DFT results

TaCd3 [Pm-3m], +0.5% biaxial strain in the (001) plane | PBEsol | volume 19 Å³/atom
Sr2MgReS6 [Fm-3m] | MACE-MPA-0 (machine-learned potential) | bulk elastic modulus 57 GPa
w-BN [P63mc] | GW (G0W0@LDA) | theoretical energy gap 7.0 eV; vs lab value: BN (hexagonal, P63/mmc): band gap 6.4 eV (approximate)
low quartz (SiO2), at 20 GPa | PBE+D3(BJ) | theoretical smallest valence-to-conduction band gap at the same k-point 6.698 eV; vs lab value: SiO2 (P42/mnm) at ambient pressure: optical gap 8.75 eV (single crystal, 290 K, optical absorption threshold)
SnHgSeTe [Pmm2], -3% uniaxial strain along [001], other dimensions held | r2SCAN | mean nearest-neighbor separation 2.848 Å | shortest center-to-vertex distance in the Sn coordination polyhedron 2.886 Å | largest Sn–ligand distance in the first coordination shell 3.259 Å
beta-InSe [P63/mmc] | HSE06@PBE | theoretical smallest valence-to-conduction band gap at the same k-point 0.980 eV; vs lab value: band gap 1.27 eV (300 K, optical absorption)
ordered PdTe0.5Se0.5 [P-6m2], at 2 GPa | PET-MAD-S 1.6 (machine-learned potential) | volume 24 Å³/atom
ordered NiSi0.25Ge0.75 [Pm] | r2SCAN | DOS near E_F (about ±0.2 eV) 0.249 states/eV per atom
NbWS3Se [P3m1], -2.4% biaxial strain in the (0001) plane | GFN1-xTB (tight binding) (remark: doubtful: the average over energy may be far from the value at the Fermi level itself, and can even change the other way) | DOS near E_F (about ±0.2 eV) 0.748 states/eV per atom
ZrGe2O6 [C222] | rigid-ion Morse (force field) (remark: without LO-TO splitting) | highest-frequency Γ mode without LO–TO splitting 1058 1/cm
ordered HgS0.5Se0.5 [Cm], +1.2% biaxial strain in the (001) plane | PBEsol | strain-induced change in total energy 1.272 meV per atom | direction-averaged in-plane stress σ_ip (positive for tension) 0.701 GPa
ordered Mg0.4Zn0.6O [R-3m], +2% uniaxial strain along [11-20], other dimensions held | PBE | mean nearest-neighbor separation 2.146 Å | shortest center-to-vertex distance in the Mg coordination polyhedron 2.126 Å | largest Mg–ligand distance in the first coordination shell 2.165 Å
Fe2Pt2SnSb [R3m] | PET-OMat-S (machine-learned potential) (remark: without LO-TO splitting) | highest-frequency Γ mode without LO–TO splitting 176 1/cm
ScY2N3 [P-3m1] | PBEsol | mass per unit volume 5.529 g/cm³ | mean nearest-neighbor separation 2.352 Å | unit cell dimension a 3.348 Å | cell parameter along the c axis 8.193 Å | ⟨d_NN⟩ (Sc site, 6-fold coordination) 2.310 Å
CsCl-type AlPd, -0.8% uniaxial strain along [110] | MEAM (force field) (remark: without LO-TO splitting) | highest-frequency Γ mode without LO–TO splitting 262 1/cm
CdSnO3 [C2/m], +2.4% uniaxial strain along [010], other dimensions held | r2SCAN | strain-induced change in total energy 5.119 meV per atom | axial stress under uniaxial loading (tensile positive) 5.230 GPa
BaSc2HfO6 [P4/mmm] | r2SCAN+rVV10 | electron effective mass 0.63 mₑ
tetragonal PbTiO3, -0.8% biaxial strain in the (110) plane | PBE0 | theoretical smallest valence-to-conduction band gap at the same k-point 4.337 eV
ZrGe3O8 [C2/m], at 6 GPa | PBE | volume 10 Å³/atom
MgCAg3 [Pm-3m], on the lattice of MgCNi3 | PBE | mean nearest-neighbor separation 2.068 Å | ⟨d_NN⟩ (Ag site, 2-fold coordination) 1.910 Å
CdF2 [P42/mnm] | LDA | theoretical energy gap 2.6 eV; vs lab value: CdF2 (Fm-3m): band gap 7.8 eV (an indirect gap, at an unstated temperature)
NbOI2, two-dimensional crystal | LDA (remark: doubtful) | electron effective mass 0.28 mₑ
ordered SnS1.25Se0.75, two-dimensional crystal, +2.4% biaxial strain in its plane | HSE06@PBE (remark: doubtful) | electron affinity 5.0 eV
Ga3N3H2, two-dimensional crystal | PBEsol | out-of-plane distance between the outermost atoms 8.622 Å | unit cell dimension a 3.171 Å | N-site bond distance averaged over the first neighbor shell 1.651 Å